Sn7Se5Te2 (space group R-3m), +6.75% shear strain between [11-20] and [0001]
functional: DFT (r2SCAN)
lowest optical phonon at the zone centre (negative if imaginary): -68.65 cm⁻¹

Ga2Tl2S3Te (space group P3m1), at 0.5 GPa
functional: HSE06+D3(BJ)
calculated band gap: 0.7 eV

Cs2SeS2 (space group Cmc21)
functional: DFT-PBEsol
bulk modulus: 14 GPa

In5P3As2 (space group C2)
functional: r²SCAN+SOC
energy of formation: -0.4 eV/atom

Sr5Te3SSe (space group Cm)
functional: DFT-PBEsol
remark: doubtful
mean electron mass: 0.36 m_e

CaAl2S4 (calcium thioaluminate) (space group I422)
functional: r²SCANh
calculated band gap: 4.7 eV
measured: CaAl2S4 (Fddd): band gap 4.83 eV (single crystal, 13 K, optical absorption)

ZnO (zinc(II) oxide)
functional: DD-r²SCANH
calculated smallest direct gap: 2.768 eV
measured: band gap 3.3 eV (hexagonal)

La2Y2GePTe2 (space group P2/m)
functional: optPBE-vdW
volume: 30 Å³/atom

half-Heusler TiIrAs (space group F-43m)
functional: PET-OMAD-S (machine-learned potential)
lowest optical phonon at the zone centre (negative if imaginary): 189.5 cm⁻¹

In2Ir3CoZr2 (space group C222), +3% biaxial strain in the (010) plane
functional: hybrid DFT (HSE06)
calculated band gap: 0.0 eV

AgTi5 (space group Cmmm)
functional: r²SCAN+rVV10
energy of formation: 0.1 eV/atom

Ni2Pt2W (space group C2/m)
functional: hybrid DFT (HSE06)
density of states within about 0.2 eV of the Fermi level: 0.473 states/eV per atom
shear modulus (Hill average): 108.5 GPa
Young's modulus (Hill average): 288.6 GPa
Poisson's ratio (Hill average): 0.329
longitudinal speed of sound in a polycrystal: 4.963 km/s
transverse speed of sound in a polycrystal: 2.505 km/s